Calculated properties

At the HSE06 hybrid DFT level, WPt3Cu2 in P4/mmm, tetragonal shows a calculated band gap of 0.00 eV. According to HISS+SOC, a (100) thin film of InBiS2 (with a thickness of about 12 Å, orientation given in the ordered crystal's own axes) has a calculated band gap of 0.00 eV. According to rSCAN, chalcopyrite ZnGeSb2 in I-42d (remark: doubtful: the gap is so narrow that the bands may be crossed or inverted) has a calculated band gap of 0.12 eV. According to HSE12s, the Mo2Si3C5 (010) surface in Imm2, orthorhombic (thickness t = 22.9 Å) has a calculated band gap of 0.00 eV. At the rev-vdW-DF2 level, VMoRu in P4/nmm shows a calculated band gap of 0.00 eV. At the HSE06 hybrid DFT level, the ZnBi2O4 (010) surface in C2/m, monoclinic (thickness t = 5.1 Å) shows a calculated band gap of 2.95 eV. At the r2SCAN meta-GGA level, the TiVN (11-20) surface in P3m1, trigonal (thickness t = 4.3 Å) shows a calculated band gap of 0.00 eV. According to DFT (PBEsol), the (100) surface of Ti2IrSi2 in P4/mbm (12.2 Å film) has a calculated band gap of 0.00 eV. According to DFT-LDA, Hg3SeTe2 in Imm2 has a calculated band gap of 0.00 eV. At the HSE06 hybrid DFT level, BaIr2BAs in I4mm shows a calculated band gap of 0.00 eV. According to HSE06 hybrid DFT, LaCr2Ge2C in P4/mmm, tetragonal has a calculated band gap of 0.00 eV. According to r²SCAN+SOC, the (111) surface of Ba2Sr6Au in Fm-3m (7.0 Å film) has a calculated band gap of 0.00 eV. At the r2SCAN meta-GGA level, the (11-20) surface of CsRhSe2 in P-3m1 (9.7 Å film) shows a calculated band gap of 0.45 eV. According to HSE06 hybrid DFT, the ScS (10-10) surface in P63/mmc, hexagonal (thickness t = 12.3 Å) has a calculated band gap of 0.00 eV. Experimentally, bulk ScS (Fm-3m) has a band gap of 0 eV (a metal, no gap). According to HSE06 hybrid DFT, the (100) surface of BaSrCdPBi in Cmc21 (9.2 Å film) has a calculated band gap of 0.82 eV. According to HSE06 hybrid DFT, the Pd8CuIn2 (100) surface in C2/m, monoclinic (thickness t = 20.0 Å) has a calculated band gap of 0.00 eV. According to DFT (PBEsol), the CoNiZn2 (110) surface in Fm-3m, cubic (thickness t = 6.0 Å) has a calculated band gap of 0.00 eV. At the HSE06 hybrid DFT level, the (100) surface of In2GaP2Sb in I-4m2 (10.5 Å film) shows a calculated band gap of 0.98 eV. According to HSE06@PBE, a sheet of SnZnSSe in R3m (1 layer) has a calculated band gap of 2.43 eV. According to DFT (PBEsol), the L12 Fe3Ge (111) surface (thickness t = 8.3 Å) has a calculated band gap of 0.00 eV. At the HSE03 level, Ti4CuAl3 in R3m, rhombohedral shows a calculated band gap of 0.00 eV. At the HSE06 hybrid DFT level, the (110) surface of MgTi4Rh5 in P4/mmm (6.6 Å film) shows a calculated band gap of 0.00 eV. At the HSE06 hybrid DFT level, CaNiGe in P4/nmm, tetragonal shows a calculated band gap of 0.00 eV. According to HSE06 hybrid DFT, K2Pd3Te4 in Fmmm, orthorhombic has a calculated band gap of 0.72 eV. At the HSE06 hybrid DFT level, the Cu5Sn (100) surface in Cmmm, orthorhombic (thickness t = 5.7 Å) shows a calculated band gap of 0.00 eV. In experiments on bulk Cu5Sn (phase not stated), the band gap is 0 eV (metallic, no gap). At the HSE06+D3 level, a sheet of Sc2S2BrI in Pmm2 (1 layer) shows a calculated band gap of 2.92 eV. According to HSE06 hybrid DFT, the Ag4Cu3 (110) surface in C2/m, monoclinic (thickness t = 10.9 Å) has a calculated band gap of 0.00 eV. According to HSE06 hybrid DFT, the Sr6S5Se (010) surface in C2/m, monoclinic (thickness t = 12.7 Å) has a calculated band gap of 3.03 eV. At the HISS+SOC level, LaAu2GaSn in P4/nmm shows a calculated band gap of 0.00 eV. According to DFT (PBEsol), the LaPdAuSn2 (010) surface in P21/m, monoclinic (thickness t = 9.2 Å) has a calculated band gap of 0.00 eV. At the HISS level, the (110) surface of La5NS4 in I4/mmm (8.6 Å film) shows a calculated band gap of 0.00 eV. At the DFT (PBEsol) level, SrCu2Sn in P63/mmc shows a calculated band gap of 0.00 eV.